Calculations on Pt4NiAl2Co3 (space group Amm2) with AM05 yield a computed E_g of 0.0 eV.

Calculations on Sc3Cu3SiGe2(10-10) (space group P-62m) (16.7 Å thick film) with DFT (PBEsol) yield a computed E_g of 0.0 eV.

Calculations on Pb2Sn2SeTe3 (space group C2/m) with HISS yield a computed E_g of 0.7 eV.

With DFT (PBEsol), we obtain for HfV3Co4Si4 (space group Pm) a computed E_g of 0.0 eV.

Calculations on SrZnGa2(001) (space group Cmcm) (6.7 Å thick film) with r²SCAN+SOC yield a computed E_g of 0.0 eV.

Calculations on the (0001) surface of Nb3W (space group R-3m) (5.6 Å film) with DFT (PBEsol) yield a computed E_g of 0.0 eV.

Calculations on Sr2CdAs2(100) (space group Cmc2_1) (4.4 Å thick film) with DFT (PBEsol) yield a computed E_g of 0.2 eV.

Calculations on Mg6SSe5(010) (space group C2/m) (11.5 Å thick film) with HSEsol yield a computed E_g of 2.1 eV.

With hybrid DFT (HSE06), we obtain for the (001) surface of Pd3Ag2Sn (space group P2/m) (20.8 Å film) a computed E_g of 0.0 eV.

With hybrid DFT (HSE06), we obtain for GaAlSSe2 (space group Cc) a computed E_g of 3.3 eV.

Calculations on Al2V2O7(001) (space group C2/c) (14.5 Å thick film) with MGGAC (remark: doubtful: the gap is so narrow that the bands may be crossed or inverted) yield a computed E_g of 0.1 eV.

With hybrid DFT (HSE06), we obtain for Zr2TaSi2(100) (space group P4/mbm) (10.2 Å thick film) a computed E_g of 0.0 eV.

Calculations on Sn2GeCl8 (space group P2_1/c) with DD-RSH-CAM+SOC yield a computed E_g of 3.2 eV.

Calculations on AuPb3 (space group I-42m) with DFT (r2SCAN) yield a computed E_g of 0.0 eV. As measured, AuPb3 (I-42m) has a band gap of 0 eV (a metal, no gap).

Calculations on Ta3TiC4(11-20) (space group R-3m) (7.8 Å thick film) with HISS yield a computed E_g of 0.0 eV.

With hybrid DFT (HSE06), we obtain for SnGe4Si(010) (space group Cm) (H-capped slab of thickness 6.1 Å) a computed E_g of 1.9 eV.

Calculations on Ba2AuO2I(11-20) (space group R-3m) (6.5 Å thick film) with sX-LDA yield a computed E_g of 2.9 eV.

Calculations on In3GaP4(100) (space group I-42m) (14.4 Å thick film) with hybrid DFT (HSE06) yield a computed E_g of 1.9 eV. When In0.75Ga0.25P (P63mc) is measured, the band gap is 1.6 eV (nanostructure, 10 K, photoluminescence assigned to band-to-band emission).

Calculations on Mg2SnSiAs4 (space group I-4) with GLLB-SC yield a computed E_g of 2.2 eV.

With DFT (r2SCAN), we obtain for a (11-20) film of Rb4BeP2 (~9 Å thick, indexed on the ordered crystal's axes, outermost Be replaced by Sn) a computed E_g of 0.4 eV.

With HISS, we obtain for FeCoNi (space group Pnma) a computed E_g of 0.0 eV.

Calculations on Cs2SnCl4I2 (space group I4/mmm) with hybrid DFT (HSE06) yield a computed E_g of 2.6 eV.

With HISS, we obtain for a (010) film of IrAsTe (thickness ≈ 12 Å) a computed E_g of 1.4 eV.

Calculations on Ag2In3(110) (space group C2/m) (9.0 Å thick film) with DFT (PBEsol) yield a computed E_g of 0.0 eV.

With DFT (PBEsol), we obtain for Sc2Pt5Zn (space group Pbam) a computed E_g of 0.0 eV.

With HISS, we obtain for cubic perovskite LaAlO3 a computed E_g of 5.6 eV. When LaAlO3 (perovskite, R-3c) is measured, the band gap is 5.6 eV.

With hybrid DFT (HSE06), we obtain for ZrW2CrMo2N6 (space group P312) a computed E_g of 0.0 eV.

With hybrid DFT (HSE06), we obtain for Be2Hf(11-20) (space group P6/mmm) (3.8 Å thick film) a computed E_g of 0.0 eV.

With hybrid DFT (HSE06), we obtain for SrLaZn2Si2(11-20) (space group P-3m1) (6.3 Å thick film) a computed E_g of 0.0 eV.

Calculations on Na4MgSi2Se6 (space group C2) with hybrid DFT (HSE06) yield a computed E_g of 3.8 eV. In experiments on Na4MgSi2Se6 (C2), the band gap is 2.85 eV (UV-vis-NIR diffuse reflectance).

Calculations on Zr4IrGa (space group I422) with WC yield a computed E_g of 0.0 eV.

With WC, we obtain for rock-salt SnTe a computed E_g of 0.0 eV. Experiment gives it a band gap of 0.3 eV (rock-salt, 0 K, direct).